We ran a learned potential, at 300 K with vibrations, on a structure that the potential relaxed and DFT didn't on hexagonal ScPdSn (space group P-62c, hexagonal) and found that its V(300 K) from an ML potential including phonons is 19.18 Å³ per atom. We ran r2SCAN on monoclinic Cs<sub>2</sub>PaF<sub>7</sub> (space group C2/c, monoclinic) and found that its volume per atom is 18.4 Å³ per atom. When it is measured, the volume is 18.07 Å³/atom (100 K, diffraction). We ran r²SCAN+rVV10 on cubic ZrReRuAl (space group F-43m, cubic) and found that its ⟨σ<sub>abs</sub>⟩/V over the 700–1350 nm band for a small sphere in H₂O is 8.7 μm² per μm³ and its ⟨σ<sub>abs</sub>⟩/V over the 400–700 nm band for a small sphere in H₂O is 9.4 μm² per μm³. We ran HSE06 on Si3P2 (space group C2/m) and found that its computed minimum direct energy gap is 0.57 eV. We ran an independent-particle absorption spectrum (r²SCAN, shifted to HSE06's gap) on rhombohedral KSb(BO<sub>3</sub>)<sub>2</sub> (space group R-3, rhombohedral) (gap: HSE06, wavelength: 589, thickness: 500) and found that its computed optical absorption edge minus bandgap is 0.56 eV, its optical constant n at 589 nm is 1.67 and its optical anisotropy Δn (589 nm) is 0.089. When hexagonal ZrTcSi (space group P-62m, hexagonal) is calculated with linear response in PBEsol, the electron-phonon mass enhancement parameter λ is 0.20. We ran rev-vdW-DF2 on Cs4HgTeF4 (space group P3m1) and found that its E<sub>form</sub> is -2.20 eV atom⁻¹. When RhO(OH) (space group R3m) is calculated with r²SCAN+D4, the E<sub>form</sub> is -0.99 eV atom⁻¹. We ran HSE06 on rhombohedral Pb<sub>2</sub>MgWO<sub>6</sub> (space group R3, rhombohedral) and found that its volume per atom is 12.8 Å³ per atom. As measured, Pb2MgWO6 (Pnma) has a volume of 12.90 Å³/atom (diffraction). When K2Lu3Zn6Ge4 (space group P-3m1) (wavelength: 633, thickness: 10) is calculated with r²SCAN, from the optical spectrum, the plasma frequency of the conduction electrons is 3.01 eV. When the mercury scandium oxide HgSc2O4 (space group Fd-3m) is calculated with r2SCAN, the high-frequency dielectric constant ε<sub>∞</sub> (r2SCAN) is 4.91. When NbPd2 (space group Immm) is calculated with r2SCAN, the planar-surface α<sub>s</sub> is 40 %, the localized surface plasmon resonance quality factor −ε<sub>1</sub>/ε<sub>2</sub> at 633 nm is 0.00, the R at 633 nm is 56 %, the light transmittance τ<sub>v</sub> of a layer of thickness 10 nm under daylight illumination is 20 %, the polarization-dependent reflectance difference (633 nm) is 11 points and the intermediate-to-maximum principal plasma frequency ratio is 0.86. We ran Boltzmann equation in r²SCAN on orthorhombic P<sub>5</sub>S (space group Imm2, orthorhombic) (temperature: 300) and found that its isotropic average of the lattice thermal conductivity tensor at 300 K (Boltzmann transport, r2SCAN meta-GGA) is 8.00 W/(m K). We ran r2SCAN on tetragonal CuAlTe<sub>2</sub> (space group I-42d, tetragonal) and found that its E<sub>form</sub> is -0.42 eV atom⁻¹. We ran r2SCAN on B19 WIr (space group Pmma, orthorhombic) and found that its volume per atom is 14.9 Å³ per atom. In experiments on it, the volume is 14.78 Å³/atom (diffraction). When orthorhombic ordered Na<sub>2.5</sub>Li<sub>0.5</sub>Bi (space group Pmm2, orthorhombic) is calculated with r²SCAN+rVV10, the density ρ is 4.20 g/cm³ and the cohesive energy is 2.02 eV atom⁻¹. We ran r2SCAN on Zn2Ti3O8 (space group C2/m) and found that its net magnetization is 0.00 μB/atom. We ran r2SCAN on BaMgS2 (space group Cmc21) and found that its high-frequency dielectric constant is 4.41. We ran r2SCAN on hexagonal NbMoS<sub>4</sub> (space group P-6m2, hexagonal) and found that its minimum plasma energy over polarizations is 0.99 eV, its planar-surface α<sub>s</sub> is 67 %, its localized surface plasmon resonance quality factor −ε<sub>1</sub>/ε<sub>2</sub> at 633 nm is 0.00, its R at 633 nm is 32 % and its light transmittance τ<sub>v</sub> of a layer of thickness 10 nm under daylight illumination is 48 %. We ran PBEsol on Na3Cu4Se4 (space group P2/m) (wavelength: 633, thickness: 10) and found that its minimum plasma energy over polarizations is 0.37 eV, its width of the transparency window above the lowest plasmon is 0.00 eV, its R at 633 nm is 24 %, its localized surface plasmon resonance quality factor −ε<sub>1</sub>/ε<sub>2</sub> at 633 nm is 0.00, its lightness in CIE L*a*b* colour space is 56 and its a* is -3. We ran r2SCAN on rhombohedral InZrS<sub>2</sub> (space group R-3m, rhombohedral) and found that its volume per atom is 24.0 Å³ per atom. We ran r²SCAN, quasi-harmonic to first order on tetragonal ThPtSi (space group I4<sub>1</sub>md, tetragonal) and found that its mean linear thermal expansion coefficient at 300 K from r2SCAN is 8.0 ×10⁻⁶ K⁻¹, its mean α<sub>L</sub> (r²SCAN, 300–1000 K) is 8.4 ×10⁻⁶ K⁻¹, its average Grüneisen parameter at 300 K (r2SCAN) is 1.88 and its isochoric temperature derivative of pressure at 300 K from r2SCAN is 3.49 MPa/K. We ran r2SCAN on orthorhombic CuC<sub>4</sub>N<sub>3</sub> (space group Fdd2, orthorhombic) and found that its computed minimum direct energy gap is 3.03 eV. We ran r2SCAN on tetragonal Nb<sub>4</sub>CuGe (space group I422, tetragonal) and found that its volume per atom is 16.5 Å³ per atom. We ran r2SCAN on 3R-CuRhO<sub>2</sub> and found that its density ρ is 7.01 g/cm³ and its energy above the convex hull of competing phases is -48 meV atom⁻¹. We ran r2SCAN on hexagonal Ti<sub>3</sub>SnH (space group P6<sub>3</sub>/mmc, hexagonal) and found that its E<sub>form</sub> is -0.40 eV atom⁻¹. We ran r2SCAN on AgInS2 (space group R-3m) and found that its E<sub>form</sub> is -0.53 eV atom⁻¹. When tetragonal RaZnAsF (space group P4/nmm, tetragonal) is calculated with r²SCAN+rVV10, the E<sub>form</sub> is -2.06 eV atom⁻¹. We ran r2SCAN on orthorhombic LiZn<sub>3</sub> (space group Imm2, orthorhombic) and found that its volume per atom is 14.0 Å³ per atom. When B1 ZnO is calculated with r²SCAN+U, the volume per atom is 9.7 Å³ per atom. Experiment gives ZnO (P63mc) a volume of 11.90 Å³/atom (293 K, diffraction). When SrTh2N2F4 (space group I4/mmm) is calculated with r²SCAN+rVV10, the average sound velocity v<sub>m</sub> is 2.98 km s⁻¹, the maximum sound velocity over all directions is 5.61 km s⁻¹, the minimum acoustic velocity v<sub>min</sub> over all propagation directions is 2.31 km s⁻¹, the polycrystalline specific acoustic impedance ρv_L is 38.1 MRayl and the amorphous limit of the lattice thermal conductivity at 300 K from the Cahill model is 0.83 W/(m K). When orthorhombic NdTiTaO<sub>6</sub> (space group Pna2<sub>1</sub>, orthorhombic) is calculated with HSE06 (remark: 4f levels left out), the computed minimum direct energy gap is 4.72 eV.